EAM (force field) run on tetragonal CuTaAl6 (space group #123) finished: elastic constant C44 = 45.96 GPa, Voigt-Reuss-Hill Poisson ratio ν_VRH = 0.369, polycrystalline longitudinal sound velocity = 4.778 km/s, aggregate shear-wave velocity VS = 2.179 km/s, elastic Debye temperature θD = 290.1 K
r2SCAN meta-GGA run on hexagonal TiVB4 (space group #191), superlattice with 1/1 periodicity (remark: doubtful: two programs disagree under PBEsol) finished: electrical resistivity at 300 K = 8 μΩ·cm
B1WC run on chalcopyrite AgAlSe2 finished: cell volume per atom = 24 Å3/atom [experiment: volume 23.83 Å³/atom (diffraction)]
HSE06 hybrid DFT run on monoclinic NiSn (space group #11), with the lattice vectors of CuSn (remark: without LO-TO splitting) finished: highest phonon wavenumber at q = 0 (without LO–TO splitting) = 183 cm⁻¹
MN15 run on orthorhombic ordered W0.75Mo0.25O2 (space group #25) finished: computed electronic band gap = 2.7 eV
DFT-LDA run on hexagonal CrSi2, -3% (0001) biaxial strain finished: lowest optical phonon frequency at Γ (imaginary shown as negative) = 216.6 cm⁻¹
r2SCAN meta-GGA run on tetragonal LaFe2C2 (space group #139), +3% (001) biaxial strain finished: unit-cell edge length a = 3.544 angstrom, lattice constant c = 10.09 angstrom, calculated density = 7.200 g/cm3, nearest-neighbor distance averaged over all atoms = 2.158 angstrom, minimum first-shell coordination distance d_min of C = 1.933 angstrom, maximum first-shell bond length around carbon = 1.933 angstrom
PET-MAD-S 1.6 (machine-learned potential) run on cubic YPdLi4 (space group #216) finished: G_Hill = 3.54 GPa, polycrystalline Young's modulus (Hill) = 10.31 GPa, elastic constant C11 = 55.31 GPa, elastic constant C12 = 32.34 GPa, elastic constant C44 = 1.15 GPa, Voigt-Reuss-Hill Poisson ratio ν_VRH = 0.457
N12 run on LuNbSe4 (space group C2/c) finished: E_f = -0.9 eV atom⁻¹
DFT (PBEsol) run on tetragonal BaSrGa2Al2 (space group #99) (remark: doubtful) finished: density of electronic states g(E) within roughly 0.2 eV on either side of the Fermi level = 0.218 states/eV per atom
r2SCAN meta-GGA run on cubic Nb3Bi (space group #223) finished: calculated density = 10.56 g/cm3, nearest-neighbor distance averaged over all atoms = 2.755 angstrom, unit-cell edge length a = 5.352 angstrom, average bond length from Bi to its 12 closest atoms = 2.992 angstrom [experiment: a = 5.32 Å (powder)]
DFT (PBEsol) run on Cs2LiRhBr6 (space group P-3m1) finished: cell volume per atom = 30 Å3/atom